When HgCd₂S₂Se(11-20) surface [P3m1] (4.2 Å film) is calculated with PBE+D3(BJ), the electron affinity is 3.9 eV.
When the (0001) surface of HfC (hafnium monocarbide) [P6₃/mmc] (7.0 Å film) is calculated with PBE, the electron affinity is 3.2 eV.
In the lab, ZnS (phase not stated) shows an electron affinity of 3.9 eV (300 K). We ran HSE06@PBE on wurtzite zinc sulphide(11-20) surface (3.8 Å film) and found that its electron affinity is 2.9 eV.
As measured, SnO2 (P42/mnm) has an electron affinity of 4.9 eV. We ran LDA on rutile stannic oxide(100) surface (7.2 Å film) and found that its electron affinity is 6.7 eV.
When ordered Ge₀.₇₅Si₀.₂₅(10-10) surface [P6₃mc] (13.9 Å film, hydrogen-capped) is calculated with PBE, the electron affinity is 3.7 eV.
We ran PBEsol on the (100) surface of YSc2InN4 [I-4m2] (9.3 Å film) and found that its electron affinity is 2.8 eV.
When a sheet of GeBiSbTe4 [R3m] (2 layers) is calculated with vdW-DF-cx (remark: doubtful), the electron affinity is 5.2 eV.
Experimentally, Si3N4 (amorphous) has an electron affinity of 2.1 eV. We ran PBEsol+D3(BJ) on β-silicon nitride(0001) surface (4.4 Å film) and found that its electron affinity is 4.6 eV.
We ran HSE06@PBE on a 2D sheet of ordered GaTe₀.₅S₀.₅ (remark: doubtful) and found that its electron affinity is 4.4 eV.
In the lab, the (110) surface of GaP (F-43m) shows an electron affinity of 3.74 eV ((110) face, photoemission ionisation energy less the band gap). We ran WC on zinc-blende gallium(III) phosphide(110) surface [F-43m] (5.8 Å film) and found that its electron affinity is 4.9 eV.
When double perovskite strontium nickel molybdate(100) surface [I4/m] (11.1 Å film) is calculated with PBE (remark: not the ground state), the electron affinity is 4.7 eV.
We ran PBE0@PBE on a substitutional Cd impurity at the Ga site in a sheet of GaS (gallium(II) sulfide) (1 in 18) (remark: doubtful) and found that its electron affinity is 5.4 eV.
When a 2D sheet of FeOCl (ferric oxychloride) [Pmmn] (3 layers) is calculated with LDA+U (remark: not the ground state), the electron affinity is 6.4 eV.
When the (010) surface of Ga3As2Sb [Cc] (7.1 Å film) is calculated with BLYP, the electron affinity is 3.5 eV.
Experiment gives CuGaSe2 (I-42d) an electron affinity of 4 eV. We ran LDA on the (110) surface of chalcopyrite CuGaSe2 [I-42d] (7.9 Å film) and found that its electron affinity is 4.1 eV.
In the lab, PbS (Fm-3m) shows an electron affinity of 4.6 eV (300 K). We ran RPBE on rock-salt lead(II) sulfide(110) surface (16.7 Å film) and found that its electron affinity is 3.5 eV.
We ran r2SCAN on cubic double perovskite Ba₂CaMoO₆(110) surface (12.0 Å film) and found that its electron affinity is 2.8 eV.
We ran PBE+D4 on a sheet of BiSbS2I2 [Pmn21] (1 layer) and found that its electron affinity is 3.9 eV.
When ordered Zr₀.₅Hf₀.₅O₂(010) surface [P2₁/m] (3.4 Å film) is calculated with PBE, the electron affinity is 2.8 eV.
When Hg₂ZnSSe₂(010) surface [Cm] (8.5 Å film) is calculated with PBEsol, the electron affinity is 4.7 eV.
When ZnO (P63mc) is measured, the electron affinity is 4.42 eV (photoemission ionisation energy minus band gap). When the (110) surface of ZnO [F-43m] (4.8 Å film) is calculated with PBEsol, the electron affinity is 4.4 eV.
When ordered AlP₀.₂As₀.₈(100) surface [Imm2] (8.0 Å film) is calculated with HSE06+D3(BJ), the electron affinity is 4.0 eV.
Experiment gives MoO3 (Pnma) an electron affinity of 6.4 eV. We ran rev-vdW-DF2 on a sheet of MoO3-II [P21/m] (1 layer) and found that its electron affinity is 7.0 eV.
When a sheet of HfSnS4 [C2/m] (2 layers) is calculated with LDA, the electron affinity is 6.6 eV.